Mg2PbSiSb4 (#82), -1.6% equibiaxial strain in (001)
functional: HSE12
volume: 32 Å³/atom

Ta5Ni (P2/m)
functional: SG4
volume: 17 Å³/atom

La6LuScO2 (#225), +0.5% equibiaxial strain in (001)
functional: DFT (r2SCAN)
volume: 27 Å³/atom

Nb5Hf (#12), -0.5% [100] uniaxial strain
functional: PET-OMat-S (machine-learned potential)
volume: 19 Å³/atom

LaSc5O9 (#8)
functional: PET-MAD-S 1.6 (machine-learned potential)
volume: 12 Å³/atom

ordered Cd0.5Zn0.5SnSb2 (#82)
functional: DFT (PBEsol)
volume: 33 Å³/atom

IrSn2 (#225)
functional: hybrid DFT (HSE06)
volume: 21 Å³/atom
expt.: volume 21.22 Å³/atom (diffraction)

MgZrFe4 (#216)
functional: DFT (PBEsol)
volume: 13 Å³/atom

NbAu2Ag (P4/mmm)
functional: PET-OMAD-S (machine-learned potential)
volume: 17 Å³/atom

BaMg2N2 (#164)
functional: DFT (r2SCAN)
volume: 16 Å³/atom

VFeP (#194)
functional: hybrid DFT (HSE06)
volume: 11 Å³/atom

Zn5AuCu2 (#139)
functional: DFT (PBEsol)
volume: 13 Å³/atom

ScAl2 (P6/mmm)
functional: DFT (PBEsol)
volume: 18 Å³/atom

SiSe2 (I-42d)
functional: PBEsol+D3
remark: doubtful: it relaxed to a cell whose proportions differ from the given one's by over 8%
volume: 25 Å³/atom
expt.: SiSe2 (Ibam): volume 28.25 Å³/atom (diffraction)

K4ZnSb2 (#166)
functional: hybrid DFT (HSE06)
volume: 44 Å³/atom

WTi3N4 (Cmm2)
functional: DFT (PBEsol)
volume: 10 Å³/atom

Sr2PtPd3 (#166)
functional: hybrid DFT (HSE06)
volume: 20 Å³/atom

RbCrS2 (#160), -1% equibiaxial strain in (10-10)
functional: hybrid DFT (HSE06)
volume: 21 Å³/atom

TiZr4Zn3 (#123)
functional: PET-OMat-S (machine-learned potential)
volume: 19 Å³/atom

CsAgTe (#194)
functional: SevenNet-0 (machine-learned potential)
volume: 40 Å³/atom

YbWO4 (#65)
functional: DFT (r2SCAN)
volume: 13 Å³/atom

La4Cd3Ga (R-3m)
functional: HSEsol+SOC
volume: 29 Å³/atom

Zr4Ta4ZnAu3 (#107)
functional: DFT (r2SCAN)
volume: 19 Å³/atom

In3AlAs2P2 (Pmm2)
functional: r2SCAN+SOC
volume: 26 Å³/atom

Ti2CO (#141)
functional: SevenNet-0 (machine-learned potential)
volume: 10 Å³/atom

Al2TaC3 (#164), -2% equibiaxial strain in (10-10)
functional: MACE-MPA-0 (machine-learned potential)
volume: 10 Å³/atom

TiZn2Si (#123), +2% equibiaxial strain in (001)
functional: DFT (LDA)
volume: 14 Å³/atom

CsRbTe (P4/nmm), -3% biaxial strain in the (001) plane
functional: PBEsol+D3(BJ)-ATM
volume: 49 Å³/atom

InGa5ScSb7 (#160)
functional: DFT (PBEsol)
volume: 30 Å³/atom

HfMoVN3 (#44)
functional: TM
volume: 10 Å³/atom

CsRb2Au3Sb2 (#166)
functional: DFT (r2SCAN)
volume: 35 Å³/atom

La3Au3Bi2SbH3 (#146)
functional: PET-OMAD-S (machine-learned potential)
volume: 21 Å³/atom